Calculated properties

(100) Pd2CaGe2 surface (I4/mmm), 6.4 Å thick film by DFT-LDA => workfunction 4.18 eV
lanthanum copper oxyselenide (LaCuOSe) (P4/nmm), (100) facet, 4.0 Å thick film by HSE => computed band gap 2.08 eV; vs expt.: bulk LaCuOSe (P4/nmm): band gap = 2.8 eV (powder, diffuse reflectance absorption edge)
2H-PbI2 (P-3m1), neutral Pb vacancy, under -3% of biaxial strain in the (0001) plane, 27-atom cell, Pb-rich by rev-vdW-DF2 (remark: doubtful) => E_f 3.10 eV
niobium oxide diiodide (NbOI2) (C2), freestanding sheet, 2-layer stack by r2SCAN+D3(BJ) => energy of cleavage 0.26 J/m2
Cu2As (P4/nmm) by GGA-PBEsol => volume per atom 13.7 Å³/atom; vs expt.: volume = 14.21 Å³/atom (diffraction)
(100) t-zirconia surface, 3.6 Å thick film by GGA-PBEsol => conduction band minimum below the vacuum level 2.61 eV; vs expt.: ZrO2 (phase not stated): electron affinity = 2.07 eV
cadmium selenide (CdSe), slab model of the (110) surface, ca. 8 Å thick, outermost selenium exchanged for tellurium by DFT-LDA => density of states within about 0.2 eV of the Fermi energy 0.273 states/eV per atom
SnGeBi4Te8 (Cm), sheet, 2 layers by SevenNet-l3i5+D3(BJ) (machine-learned potential) => energy of cleavage 0.48 J/m2
4H-germanium, point defect Cu_i[0], relative to the pure elements, supercell of 32 atoms by SCAN (remark: doubtful: it includes the strain energy of another functional's geometry) => E_f 1.75 eV
SnSi9 (R3m), Al substituting for Sn, 1 in 4 by MACE-MPA-0 (machine-learned potential) => substitution energy -0.34 eV
(010) NbTiSi4 surface (P21/m), 5.4 Å thick film by r2SCAN+rVV10 (remark: doubtful: it includes the strain energy of another functional's geometry) => surface energy γ 1.84 J/m2
PtO (P42/mmc), Au substituting for Pt, 1 in 16 by r²SCAN (remark: doubtful) => average bond length at the dopant site (4 nearest neighbors) 2.203 Å